{"formula": "Co₂RuSi₆", "sg": "P3̄m1", "case": "+1% biaxial strain in the (11-20) plane", "xc": "r2SCAN", "density of states within about 0.2 eV of the Fermi energy [states/eV per atom]": 0.318, "mean in-plane stress (negative in compression) [GPa]": 2.824}
{"formula": "BiMn", "sg": "P6₃/mmc", "case": "at 6 GPa", "measured": "BiMn (P63/mmc) at ambient pressure: ordered moment 3.5 μB (single crystal, for Mn, 300 K, single-crystal neutron diffraction)", "xc": "LDA", "density of states within about 0.2 eV of the Fermi energy [states/eV per atom]": 1.430, "average v_F [10⁵ m/s]": 2.301, "spin polarisation near the Fermi level [%]": -56.65, "maximum atom-resolved spin moment [Bohr magnetons]": 2.420}
{"formula": "AgK₂F₄", "sg": "I4/mmm", "case": "+1.5% biaxial strain in the (110) plane, other dimensions held", "xc": "r2SCAN", "density of states within about 0.2 eV of the Fermi energy [states/eV per atom]": 0.371, "strain energy per atom [meV per atom]": 1.666, "mean in-plane stress (negative in compression) [GPa]": 1.458}
{"formula": "NiFeBr₄", "sg": "C2/m", "case": "on the lattice of FeNiCl4", "xc": "vdW-DF-cx", "density of states within about 0.2 eV of the Fermi energy [states/eV per atom]": 0.770, "spin polarisation near the Fermi level [%]": -96.37, "maximum atom-resolved spin moment [Bohr magnetons]": 3.521}
{"formula": "MnRh6Co", "sg": "P-6m2", "case": "-3.6% uniaxial strain along [1-100]", "xc": "PBEsol", "density of states within about 0.2 eV of the Fermi energy [states/eV per atom]": 1.413, "spin polarisation near the Fermi level [%]": -19.15, "maximum atom-resolved spin moment [Bohr magnetons]": 2.858}
{"formula": "GeSnC₂", "sg": "R3m", "xc": "PBEsol", "density of states within about 0.2 eV of the Fermi energy [states/eV per atom]": 0.089}
{"formula": "NbZrTi2Si4", "sg": "Pmmm", "xc": "PBE", "density of states within about 0.2 eV of the Fermi energy [states/eV per atom]": 0.539}
{"formula": "SnSSe", "case": "free-standing 2D crystal, on the lattice of WSSe", "xc": "PBEsol", "density of states within about 0.2 eV of the Fermi energy [states/eV per atom]": 0.603}
{"formula": "antifluorite SnMg₂", "xc": "PBE", "remark": "doubtful", "density of states within about 0.2 eV of the Fermi energy [states/eV per atom]": 0.088}
{"formula": "Ga₂ScTaBe₂", "sg": "P3̄m1", "case": "at 4 GPa", "xc": "PBE", "density of states within about 0.2 eV of the Fermi energy [states/eV per atom]": 0.387}
{"formula": "CsCl-type AlIr", "case": "at 5 GPa", "xc": "AM05", "density of states within about 0.2 eV of the Fermi energy [states/eV per atom]": 0.252, "average v_F [10⁵ m/s]": 4.753}
{"formula": "Mn₂MoSi", "sg": "Fm3̄m", "xc": "r2SCAN", "density of states within about 0.2 eV of the Fermi energy [states/eV per atom]": 0.366, "average v_F [10⁵ m/s]": 2.368}
{"formula": "NiCu2Zn", "sg": "P4/mmm", "xc": "r2SCAN", "density of states within about 0.2 eV of the Fermi energy [states/eV per atom]": 0.271, "average v_F [10⁵ m/s]": 6.564}
{"formula": "Hf5CN4", "sg": "R-3m", "case": "-2% uniaxial strain along [0001]", "xc": "PBEsol", "density of states within about 0.2 eV of the Fermi energy [states/eV per atom]": 0.270, "strain energy per atom [meV per atom]": 5.588, "stress along the uniaxial loading direction (positive for tension) [GPa]": -7.756}
{"formula": "InPt₄Gd", "sg": "F4̄3m", "case": "+1.5% biaxial strain in the (001) plane", "xc": "rSCAN", "density of states within about 0.2 eV of the Fermi energy [states/eV per atom]": 0.516, "spin polarisation near the Fermi level [%]": 6.12, "maximum atom-resolved spin moment [Bohr magnetons]": 6.786}
{"formula": "Hg3Bi2", "sg": "P-3m1", "xc": "PBEsol", "density of states within about 0.2 eV of the Fermi energy [states/eV per atom]": 0.341}